DFT results

tin copper oxide SnCuO2, sheet by r2SCAN -> DOS at the Fermi level 0.210 states/eV per atom
ZrTiNbN3 in Imm2, -1.6% biaxial strain in the (001) plane by CHGNet 0.3.0 (machine-learned potential) -> strain energy 3.713 meV atom⁻¹, ⟨σ∥⟩ (tension positive) -3.602 GPa
LuAg2 in I4/mmm by PBEsol -> mass density 11.08 g/cc, mean NN distance 2.945 Å, lattice parameter a 3.602 Å, lattice parameter c 9.022 Å, ⟨d⟩ from the Lu site to its 10 NNs 2.973 Å; vs experimental value: a = 3.628, c = 9.113 Å (MoSi2 type)
alpha-Ga4GeO8 by PBEsol -> mean atomic volume 10.9 Å³/atom; vs experimental value: volume = 10.84 Å³/atom (diffraction)
TiSnSe4 in P3m1 by PET-MAD-S 1.6+D3(BJ) (machine-learned potential) -> E_f -0.84 eV per atom
Ba2AgSb in Fm-3m, +1% biaxial strain in the (110) plane by PBE -> mean atomic volume 36.9 Å³/atom
tungsten molybdenum sulfide W2MoS6, sheet, +0.8% uniaxial strain in its plane, at right angles to a shortest lattice vector by PBE -> EA 3.98 eV
Rb2TeCl3Br3 in R3m, +1.5% uniaxial strain along [11-20] by PBEsol -> mean atomic volume 32.3 Å³/atom
barium copper manganese arsenide Ba2CuMn2As4 in Ibam by PBE -> magnetic moment per atom 0.00 μ_B/atom
SiGe2N4 in P21/m, +2% biaxial strain in the (010) plane by PBEsol -> strain energy 12.72 meV atom⁻¹, ⟨σ∥⟩ (tension positive) 8.704 GPa
FeBi2Se4, sheet by PBE (remark: doubtful) -> workfunction 4.26 eV
Rb2AgInCl6 double perovskite by PBEsol -> mean atomic volume 27.3 Å³/atom
Pb4SSe2Te in R3m by GFN1-xTB (tight binding) -> lowest zone-center optical phonon frequency (negative if imaginary) 35.82 1/cm
In8P7As in Fmm2, +2% biaxial strain in the (001) plane by LDA (remark: doubtful: the gap is so narrow that the bands may be crossed or inverted) -> calculated lowest direct band-gap energy E_dir 0.106 eV
rubidium aluminum oxide RbAlO2 in Fd-3m by RPBE -> mean atomic volume 17.3 Å³/atom; vs experimental value: volume = 15.47 Å³/atom (diffraction)
AlGaB2N4 in Amm2, +1% uniaxial strain along [001] by PBEsol -> directional harmonic mean hole mass ⟨1/mh*⟩⁻¹ 0.621 m_0, strain energy 1.020 meV atom⁻¹, σ_uniaxial (tensile > 0) 4.158 GPa
barium nickel aluminum oxide BaNiAl4O8 in Imm2 by PBE+U -> mean atomic volume 12.5 Å³/atom
rubidium potassium aluminum chloride RbKAl2Cl8 in Cmmm by PBEsol -> lowest zone-center optical phonon frequency (negative if imaginary) -58.21 1/cm, average high-frequency dielectric constant 2.968, zero-frequency electronic refractive index (directional average) 1.723
GaBCO, sheet by PET-OMat-S (machine-learned potential) (remark: without LO-TO splitting) -> ω_max(Γ) 929 1/cm
wurtzite CdS in P63mc, +2% biaxial strain in the (0001) plane by r2SCAN -> calculated lowest direct band-gap energy E_dir 1.333 eV; vs experimental value: unstrained CdS (greenockite, P63mc): band gap = 2.4 eV
indium gallium antimonide InGaSb2 in P3m1, -2% biaxial strain in the (0001) plane by PBEsol -> lattice parameter a 4.365 Å, lattice parameter c 7.427 Å, mass density 5.800 g/cc, mean NN distance 2.678 Å, min. In–1NN distance 2.750 Å, longest In–neighbour distance in the first coordination sphere 2.814 Å
In4Se3S in P3m1 by PET-OMat-S+D3(BJ) (machine-learned potential) -> mean atomic volume 28.5 Å³/atom
TaP in P-6m2 by PBE -> lowest zone-center optical phonon frequency (negative if imaginary) 334.1 1/cm
t-HfO2 by PBE -> relative energy (fluorite-type polymorph taken as zero) -30.32 meV atom⁻¹
zinc-blende CdSe in F-43m, +2% biaxial strain in the (001) plane, other dimensions held by bond-order (force field) -> strain energy 7.968 meV atom⁻¹, ⟨σ∥⟩ (tension positive) 2.164 GPa
ZrS2 in I41/amd by PET-MAD-S 1.6 (machine-learned potential) -> mean atomic volume 24.0 Å³/atom
tantalum oxide Ta2O5 in Pmmn by HSE06@PBE -> calculated lowest direct band-gap energy E_dir 4.702 eV; vs experimental value: Ta2O5 (Amm2): band gap = 4.0 eV (powder, diffuse reflectance)
TaNb4N5 in P-6m2 by PET-OMat-S (machine-learned potential) -> mean atomic volume 11.1 Å³/atom
cubic PbTiO3 by PBEsol -> bulk modulus 190 GPa; vs experimental value: PbTiO3 (tetragonal perovskite, P4mm): bulk modulus = 88 GPa (single crystal, Brillouin light scattering)
ZrTiSiGe in Pmmm by PBEsol -> E_f -0.59 eV per atom
NiCo2S4 in Fd-3m by PBEsol -> lattice parameter a 9.197 Å, mass density 5.206 g/cc, mean NN distance 2.160 Å, min. Co–1NN distance 2.219 Å, longest Co–neighbour distance in the first coordination sphere 2.219 Å; vs experimental value: a = 9.392 Å (powder)
SnSi4C5 in Imm2 by PBEsol -> calculated lowest direct band-gap energy E_dir 0.918 eV